Calculated properties

SevenNet-0 (machine-learned potential) predicts that Na₂GeSeTe (P2₁/m) (remark: without LO-TO splitting) has a highest-frequency Γ mode without LO–TO splitting of 240 cm-1.

DFT (PBEsol) gives Cs2SeI4 (I4/mmm) (-1.5% biaxial strain in the (001) plane) a strain-induced change in total energy of 0.941 meV/atom and an avg. in-plane stress (+ = tension) of -0.214 GPa.

PET-OMat-S (machine-learned potential) predicts that Rh₂CuSn (P4/mmm) has an incompressibility of 170 GPa.

HISS+SOC gives CsK₃AuCl₃ (Pm3̄m) (+3% (111) biaxial strain, out-of-plane dimension fixed) a theoretical VBM–CBM gap of 4.30 eV.

In the lab, YGa (Cmcm) shows a volume of 23.79 Å³/atom (diffraction). HSE06 hybrid DFT predicts that YGa (Cmcm) has a volume of 24.1 Å3/atom.

r2SCAN meta-GGA gives Cd4S2SeTe (I-42m) (remark: doubtful) a direction-averaged optical dielectric constant of 6.364 and a long-wavelength index of refraction (isotropic average) of 2.523.

Experiment gives TiS2 (CdI2 type, P-3m1) a density of 3.242 g/cm³ (single crystal, measured density). r2SCAN meta-GGA gives titanium disulphide (P4₂/mnm) a density of 3.158 g/cc, a mean nearest-neighbour (NN) spacing of 2.369 angstrom, an a of 5.865 angstrom, a cell length c of 3.424 angstrom and a mean distance d_avg of the 3 nearest atoms from the S site of 2.416 angstrom.

HSEsol+SOC gives BaPdInAl (R3m) an electronic density of states near the Fermi level (within about 0.2 eV) of 0.709 states/eV per atom and a Fermi velocity averaged over the Fermi surface of 4.436 10⁵ m/s.

DFT-LDA gives ZrIn₂Ga (I4/mmm) (remark: without LO-TO splitting) a highest-frequency Γ mode without LO–TO splitting of 195 cm-1.

DFT (PBEsol) gives HfTiCo2W2 (Imm2) a heat of formation of -0.14 eV per atom.

HISS gives Sn₄S₇Te (R3m) a theoretical min. direct gap of 1.463 eV and an orientationally averaged effective hole mass (harmonic average) of 0.794 m_e.

DFT-LDA predicts that ScCu₃In₂O₆ (P3̄m1) (remark: doubtful) has an orientationally averaged effective hole mass (harmonic average) of 7.114 m_e.

DFT (PBEsol) gives Rb₂PbSe₂O₈ (R3̄m) a heat of formation of -1.26 eV per atom.

HSE06+BSE predicts that BaSeSO₆ (R3) (ε_biax = -0.8% in the (0001) plane) has an EB of the lowest-lying direct exciton of 2.751 eV, an EX (lowest bright state) of 3.669 eV and an index of refraction at 589 nm (excitons included) of 1.669.

DD-PBE0 gives AlBNP (P3m1) (-3% uniaxial strain along [1-100], other dimensions held) a theoretical min. direct gap of 2.086 eV.

DFT (PBEsol) predicts that Ag₅Sn (C2) (ε_biax = -3% in the (100) plane) (remark: without LO-TO splitting) has a highest-frequency Γ mode without LO–TO splitting of 183 cm-1.

HSE06 hybrid DFT gives In2Ga3AlP6 (P3m1) a theoretical VBM–CBM gap of 1.65 eV.

DFT (PBEsol) predicts that barium metatantalate (P4/mmm) has a c33 of 391.4 GPa, a c44 of 58.87 GPa, a Hill-averaged Poisson ratio of 0.299, a speed of sound (longitudinal, polycrystalline) of 6.596 km/s, a polycrystalline transverse sound velocity of 3.530 km/s and a ΘD (elastic) of 486.2 K.

Experimentally, NiSi (Pnma) has a highest zone-centre phonon of 398 cm⁻¹ (film, Raman scattering at room temperature). DFT-LDA predicts that nickel monosilicide (P4/nmm) (remark: without LO-TO splitting) has a highest-frequency Γ mode without LO–TO splitting of 424 cm-1.

N12-SX gives Zn3STe2 (Cc) a theoretical VBM–CBM gap of 2.35 eV.

HSEsol predicts that Al5Sb3Se3 (Pmm2) has a theoretical VBM–CBM gap of 1.41 eV.

r2SCANh gives BaCu₂Te₂ (I4/mmm) a theoretical min. direct gap of 0.900 eV.

MACE-MPA-0 (machine-learned potential) predicts that Ba3OS2 (P-3m1) has a min. optical phonon freq. at Γ (imag. as negative) of 45.40 cm-1.

DFT (PBEsol) predicts that InAlSe₂ (Cc) (remark: doubtful: it relaxed to a cell whose proportions differ from the given one's by over 8%) has a ΘD (elastic) of 195.8 K.

HSE06 hybrid DFT predicts that Cu7Ga (Fm-3m) has a min. optical phonon freq. at Γ (imag. as negative) of 100.7 cm-1.

PET-OMat-S (machine-learned potential) gives AlB₂As₃ (I4̄m2) (at p = 7.5 GPa) a volume of 15.8 Å3/atom.

PET-OMAD-S (machine-learned potential) gives Rh₂PdZn₃ (P4/mmm) (at p = 12 GPa) a volume of 12.5 Å3/atom.

MACE-MPA-0 (machine-learned potential) predicts that NbVP (P-62m) has an incompressibility of 254 GPa.

PBE0 gives Cs₂Rb₂OAt₂ (I4/mmm) (remark: without LO-TO splitting) a highest-frequency Γ mode without LO–TO splitting of 248 cm-1.

r2SCAN+D3(BJ) predicts that β-gallium monosulfide (P6₃/mmc) ([11̄00]–[112̄0] shear strain: +3.38%) has a min. optical phonon freq. at Γ (imag. as negative) of 20.50 cm-1.

r2SCAN meta-GGA predicts that Y₃HfAl₈ (P3m1) has a volume of 19.4 Å3/atom.

DFT-LDA predicts that Nb₂MoSi₆ (C222) has an electronic density of states near the Fermi level (within about 0.2 eV) of 0.340 states/eV per atom.